crystal & symmetry & system & theory & remark & energy of formation [eV per atom] & expt. \\
\hline
Y7ScO12 & C2/c & - & r2SCAN & - & -3.86 & - \\
Sn0.875Mn0.125S & Pnma & random alloy & r2SCAN+rVV10 & - & -0.54 & - \\
ZnCaSi$_{2}$O$_{6}$ clinopyroxene & - & - & r2SCAN & - & -2.87 & - \\
NiAs-type BaO & P63/mmc & - & r2SCAN & - & -2.74 & BaO (Fm-3m): formation enthalpy = -548.2 kJ/mol (298 K, Kubaschewski thermochemical tables) \\
Zr$_{0.257}$Hf$_{0.743}$S$_{2}$ & P-3m1 & substitutionally disordered alloy & r2SCAN+rVV10 & - & -1.80 & - \\
monoclinic SnInBr$_{4}$Cl & C2/m & - & r2SCAN+rVV10 & - & -0.92 & - \\
Ni$_{3}$Ge$_{0.75}$Ga$_{0.25}$ & Pm-3m & substitutionally disordered alloy & r2SCAN & - & -0.25 & - \\
tetragonal Be$_{2}$SeS & I-42d & - & r2SCAN & - & -1.07 & - \\
Cr1.25Ta3.75Si3 & I4/mcm & random alloy & r2SCAN & - & -0.47 & - \\
Co$_{21}$Ga$_{1.5}$Cr$_{0.5}$B$_{6}$ & Fm-3m & substitutionally disordered alloy & r2SCAN & - & -0.10 & - \\
Ge$_{0.257}$Pb$_{0.743}$Te & Fm-3m & substitutionally disordered alloy & r2SCAN+rVV10 & The cell didn't keep the structure that is given, since the atoms of one kind of site moved 0.10 Å together, so its values are those of a distorted form & -0.35 & - \\
orthorhombic Sb$_{2}$Se$_{3}$ & Pnma & - & r2SCAN+rVV10 & - & -0.29 & formation enthalpy = -127 kJ/mol (orthorhombic) \\